DFT results

TiPtSi (F4̄3m) by DFT-r2SCAN -> volume 16.9 Å³ per atom
HfNb₃O₈ (Immm), (001) in-plane biaxial strain of -2% by MACE-MPA-0 (machine-learned potential) -> volume 12.1 Å³ per atom
Zn₃As₂O₈ (C2/c) by DFT-PBE -> volume 14.9 Å³ per atom [experiment: Zn3As2O8 (P21/c): volume = 11.87 Å³/atom (diffraction)]
YAlO₃ (Imma), (001) in-plane biaxial strain of -2% by MACE-MPA-0 (machine-learned potential) -> volume 10.1 Å³ per atom [experiment: unstrained YAlO3 (P63/mmc): volume = 12.34 Å³/atom (diffraction)]
anti-CdCl2-type Cs2O (R-3m), -1.2% biaxial strain in the (0001) plane by DFT-PBEsol -> volume 33.3 Å³ per atom [experiment: unstrained Cs2O (R-3m): volume = 33.10 Å³/atom (diffraction)]
HfTiN (Cmmm), -2% [010] uniaxial strain by DFT-PBEsol -> volume 13.4 Å³ per atom
LiAuAgAl (F4̄3m) by PET-OMat-S (machine-learned potential) -> volume 16.2 Å³ per atom
Ti₃VO₈ (Immm) by CHGNet 0.3.0 (machine-learned potential) -> volume 10.6 Å³ per atom
Fe₂Co₅Ni (P4/mmm), +1% [001] uniaxial strain by DFT-PBEsol -> volume 10.6 Å³ per atom
ordered Ge₀.₈₇₅Sn₀.₁₂₅ (P3m1) by SevenNet-l3i5 (machine-learned potential) -> volume 25.1 Å³ per atom
Li2TaAsO6 (R3), +2.4% biaxial strain in the (0001) plane by PET-OMat-S (machine-learned potential) -> volume 10.2 Å³ per atom
Al₂NP (P6̄m2) by PBE+D3(BJ) -> volume 19.2 Å³ per atom
NaCl-type TlBr by DFT-PBEsol -> volume 35.2 Å³ per atom [experiment: TlBr (Pm-3m): volume = 31.52 Å³/atom (diffraction)]
KBa₂Ta₃O₉ (P3̄m1) by DFT-PBEsol -> volume 13.3 Å³ per atom
ordered Ti₀.₂₅Hf₀.₇₅Se₀.₅Te₁.₅ (P3m1) by rev-vdW-DF2 -> volume 28.2 Å³ per atom
ordered Al₀.₅InGa₀.₅O₃ (R3), (0001) in-plane biaxial strain of -4.5% by DFT-PBE -> volume 10.7 Å³ per atom